DFT results

lanthanum yttrium zirconium oxide (LaYZr₂O₇) in #74
functional: HSE06@PBE
calculated bandgap: 5.17 eV

hafnium oxide (HfO₂), slab cut parallel to the (001) plane, about 8 Å thick, with W for the outermost Hf
functional: HSE06@PBE
calculated bandgap: 1.49 eV

Sb₂STe₂, two-dimensional (2D) nanosheet
functional: HSE06
calculated bandgap: 1.18 eV

zirconium niobium carbide (ZrNb₃C₄) in #166, (11-20) surface, 6.4 Å film
functional: PBEsol
calculated bandgap: 0.00 eV

FeNi3O4 in Pm-3m
functional: revTPSS
remark: not the ground state
calculated bandgap: 0.00 eV

w-BN in P63mc
functional: r2SCAN
calculated bandgap: 5.75 eV
observed: BN (hexagonal, P63/mmc): band gap 6.5 eV (approximate value)

SbBiSeTe₂ in #160
functional: r2SCAN+D3(BJ)
calculated bandgap: 0.18 eV

hcp Ti, (0001) surface, 11.5 Å film
functional: r2SCAN
calculated bandgap: 0.00 eV
observed: bulk Ti (P63/mmc): band gap 0 eV (a metal, no gap)